Calculated properties

1. trigonal Mg3SSe2 in P3m1, trigonal: PET-OMAD-S+D3(BJ) (machine-learned potential) (remark: without LO-TO splitting) highest phonon wavenumber at q = 0 (without LO–TO splitting) 382 1/cm
2. tetragonal ordered In2CS0.5Se0.5 in I-4, tetragonal: optB88-vdW average volume per atom 22 A^3/atom
3. CaMgNiGa2 in P4/mmm, at 3 GPa: DFT-LDA DOS near E_F (about ±0.2 eV) 0.498 states/eV per atom
4. monoclinic SbAlO3 in Cm, monoclinic, on the lattice of SbGaO3: OFR2 calculated E_g^dir 3.080 eV
5. hematophanite (Fe3Pb4O8Cl), at 3 GPa: PBEsol+DMFT calculated E_g 1.2 eV
6. tetragonal magnesium iron nickel oxide (Mg5FeNi2O8) in P4/mmm, tetragonal: HSE (remark: not the ground state) maximum site-projected spin moment 3.584 μB
7. orthorhombic molybdenum chromium carbide (MoCr2C) in Cmcm, orthorhombic, +0.75% uniaxial strain along [100]: TM DOS near E_F (about ±0.2 eV) 0.733 states/eV per atom
8. CaNiF6 in R-3: DFT-LDA enthalpy of formation -2.6 eV atom⁻¹
9. tetragonal intermetallic LiNbIrAl in P42/mmc, tetragonal: r²SCAN mass density 9.024 g/cm^3, mean nearest-neighbour (NN) spacing 2.672 angstrom
10. tetragonal SrLi2GeSe4 in I-42m, tetragonal: CHGNet 0.3.0 (machine-learned potential) average volume per atom 24 A^3/atom
11. orthorhombic GaZnNO in Pca21, orthorhombic, -3% uniaxial strain along [100]: GGA-PBEsol electron effective mass m* 0.16 m_0
12. tetragonal Al2BeSiN4 in I-42m, tetragonal: PET-OMat-S (machine-learned potential) average volume per atom 10 A^3/atom
13. orthorhombic intermetallic Au6ZnGa in Cmmm, orthorhombic, +1.5% shear strain between [010] and [100]: r²SCAN DOS near E_F (about ±0.2 eV) 0.275 states/eV per atom, strain-induced change in total energy 0.402 meV atom⁻¹, τ 0.502 GPa
14. HfCuSn in P63/mmc: r²SCAN average volume per atom 18 A^3/atom
15. C15 Co2Nb in Fd-3m, cubic, -1.5% uniaxial strain along [001]: GGA-PBEsol calculated E_g 0.0 eV; vs lab value: unstrained Co2Nb (MgCu2 type, Fd-3m): band gap = 0 eV (a metal, no gap)
16. Hf4ZrS9Te in P3m1, +1% biaxial strain in the (0001) plane: r2SCAN+D3(BJ) ε_zz (z normal to the (0001) plane) -0.433 %
17. cubic calcium metasilicate perovskite in Pm-3m, cubic, at 6 GPa: AM05 electron effective mass m* 0.41 m_0
18. trigonal Al3Ti9C2N in P-3m1, trigonal, -3.6% biaxial strain in the (10-10) plane: GGA-PBEsol DOS near E_F (about ±0.4 eV) 0.693 states/eV per atom, strain-induced change in total energy 37.01 meV atom⁻¹, avg. in-plane stress (+ = tension) -12.17 GPa
19. tetragonal intermetallic Co2NiSn in P4/mmm, tetragonal: MACE-MPA-0 (machine-learned potential) (remark: doubtful: it relaxed to a cell whose proportions differ from the given one's by over 8%) shear modulus (VRH average) 74.15 GPa, modulus of elasticity (Hill average) 194.9 GPa, elastic constant C11 243.2 GPa, elastic constant C12 151.5 GPa, elastic constant C13 142.9 GPa, elastic constant C33 218.7 GPa
20. monoclinic C6N12O16 in P21/c, monoclinic, at 1 GPa: DD-PBE0 calculated E_g^dir 5.715 eV
21. ZrTiSe2H2Br2 in R3m: HSE06+D3 average volume per atom 18 A^3/atom
22. orthorhombic Ca3SiO in Imma, orthorhombic, +1% uniaxial strain along [010]: HSE average volume per atom 21 A^3/atom; vs lab value: unstrained Ca3SiO (Pnma): volume = 20.98 Å³/atom (diffraction)
23. trigonal TiZr2Se3Te3 in P3m1, trigonal: PBEsol+DMFT calculated E_g 0.0 eV
24. tetragonal intermetallic PdCuSn4 in P4/mmm, tetragonal, on the lattice of PdAgSn4: PET-OMAD-S (machine-learned potential) bulk modulus B_0 56 GPa